Calculated properties

| crystal | symmetry | system | method | remark | result | lab value |
|---|---|---|---|---|---|---|
| Ga$_2$PAs | P2 | $\mathrm{V_{Ga}}^{0}$ (site 4 of 4), 32-site supercell, all Δμ = 0 relative to the elemental phases | RPBE | doubtful: it includes the strain energy of another functional's geometry | formation energy 3.0 eV | - |
| quartz-type GeO$_2$ | - | $\mathrm{V_{O}}^{0}$, 27 atoms/cell | DFT (LDA) | - | calculated widest gap near the Fermi level 2.996 eV; calculated gap between filled and empty levels 2.996 eV | undoped GeO2 (hexagonal, quartz type, P3121): band gap = 6.6 eV |
| LiBC | P63/mmc | - | DFT-PBE | - | lattice constant a 2.749 Å; lattice constant c 7.023 Å | a = 2.75, c = 7.05 Å (hexagonal layered, powder, laboratory X-ray diffraction) |
| Ti2MoWH2 | Cm | neutral W-on-Mo antisite, 24-atom cell | DFT-PBEsol | - | mean outward shift of the defect site's first shell of neighbours 0.011 Å; largest shift of a host atom 0.033 Å | - |
| α-MoTe$_2$ | - | - | DFT-PBE | - | electron effective mass 0.49 m_e | - |
| Sb | - | (0001)-oriented film, slab thickness of about 7 Å | DFT-PBEsol | doubtful | work function 4.3 eV | - |
| Fe$_2$O$_3$ | R$\bar{3}$c | - | rigid-ion Morse (force field) | - | volume 10 Å³/atom | Fe2O3 (C2/c): volume = 10.07 Å³/atom (293 K, diffraction) |
| BaPbTiSnO$_6$ | Imm2 | - | DFT-PBE | - | formation energy -2.2 eV/atom | - |